crystal, space group, theory, remark, V/N [Å³/atom], observed
Sc₂PN, P4/mmm, r2SCAN-L, -, 15.2, -
AgRaLiAs₂, I4̄m2, DFT-PBEsol, -, 22.8, -
Zn₄AgBa₅, P4/mmm, DFT-PBEsol, -, 31.8, -
Sr4MgZn3, I4/mmm, DFT-PBEsol, -, 29.6, -
HfPtCuIn, F-43m, r2SCAN+SOC, -, 16.9, -
Zn₂Pd₃AgMg₂, Fmmm, DFT-PBEsol, -, 14.9, -
Au₂Mg₅Ba, Immm, DFT-r2SCAN, -, 24.6, -
Pd₂Mg, Pnma, DFT-r2SCAN, -, 15.3, -
VLaN₂, P3₁21, DFT-PBEsol, -, 14.5, -
Al₄Cu₂RhCo, Cmm2, PET-OMat-S (machine-learned potential), -, 13.1, -
Sn4Hg2Se2STe3, Pm, DFT-HSE06, -, 30.6, -
LaHCl₂, Cmcm, rVV10, -, 22.7, -
ordered Hf₀.₁₂₅Ti₀.₈₇₅S, P6̄m2, DFT-r2SCAN, -, 15.2, -
HfCoPt2, I4/mmm, DFT-PBEsol, -, 14.9, -
Be₂SrN₂, I4/mcm, DFT-HSE06, -, 11.8, volume 11.93 Å³/atom (diffraction)
Au₄Ni₄PdAgSr₂, C2, DFT-PBEsol, -, 17.7, -
Ru₆MoCr, P6̄m2, DFT-r2SCAN, -, 13.5, -
AlCu₆La₂, P3̄m1, PET-OMat-S (machine-learned potential), -, 17.7, -
V₂ZnO₆, C2, DFT-PBEsol, -, 13.1, volume 11.07 Å³/atom (diffraction)
WP₂, C2/m, DFT-r2SCAN, -, 14.7, volume 14.60 Å³/atom (diffraction)
Ta₄C₂N, R3̄m, DFT-r2SCAN, -, 12.3, -
ZrMnAgS₄, Imma, DFT-r2SCAN, not the ground state, 20.9, -
IrMn₃, Fm3̄m, DFT-r2SCAN, -, 14.7, -
Pd₄Pt₅Ru, P4/mmm, PET-OMAD-S (machine-learned potential), -, 14.6, -